First-principles data

Q: What does LDA give for hexagonal boron nitride (-2% [11-20] uniaxial strain)?
A: The calculated band gap is 3.43 eV.
Experiment gives unstrained BN (h-BN, P63/mmc) a band gap of 6.1 eV.

Task: estimate the r²SCAN result for Hf2ZrTiO8 (P-42m) (under biaxial strain of +2.4% in the (001) plane, other dimensions fixed).
Answer: mean in-plane stress, positive in tension 12.28 GPa

Task: estimate the PBEsol result for PbNbO3 (Pm-3m).
Answer: volume 13.4 Å³/atom

Task: estimate the PBEsol result for Fe3Sn (Fm-3m).
Answer: net moment 1.58 μB/atom
In experiments on Fe3Sn (P63/mmc), the saturation moment per atom is 1.7 μB (single crystal, 2 K, SQUID magnetometry).

Task: estimate the r²SCAN result for CdPb3SeTe3 (P4/mmm) (remark: doubtful).
Answer: density of states within about 0.2 eV of the Fermi level 0.061 states/eV per atom

Q: What does r2SCAN+SOC give for B2 IrAl?
A: The mean Fermi velocity is 4.875 10⁵ m/s.

Task: estimate the r2SCAN+rVV10 result for ScPb2BiO6 (Fm-3m) (remark: doubtful: it includes the strain energy of another functional's geometry).
Answer: energy of formation -1.83 eV/atom

Task: estimate the LDA result for HfTiSi2O8 (I-4m2).
Answer: mean electron mass 3.10 m_e